Simulation summary

Calculations on YScB2O6 [P-1] with r2SCAN meta-GGA yield a calculated band gap E_g of 4.88 eV.

With r2SCAN+U, we obtain for V2O3 [C2/c] a calculated band gap E_g of 0.77 eV. When it is measured, the band gap is 0.75 eV (monoclinic, antiferromagnetic insulator, single crystal, optical conductivity).

With HSE06 hybrid DFT, we obtain for Ba3CeNi2O9 [P6_3/mmc] a calculated band gap E_g of 3.14 eV.

Calculations on Ag2Se [P4_2/m] (spin polarization neglected) with HSE06 hybrid DFT yield a calculated band gap E_g of 1.87 eV. In experiments on Ag2Se (P212121), the band gap is 0.2 eV (polycrystal).

With HSE06 hybrid DFT, we obtain for Sr3As4O12I2 [P-3] a calculated band gap E_g of 3.84 eV.

Calculations on Sr2YSnN3 [P2_1/m] with r2SCAN meta-GGA yield a calculated band gap E_g of 0.47 eV.

Calculations on CdMn2UO6 [R3] with r2SCAN+U+rVV10 yield a calculated band gap E_g of 1.17 eV.

With r2SCAN meta-GGA, we obtain for V3C2 [Cmcm] a calculated band gap E_g of 0.00 eV.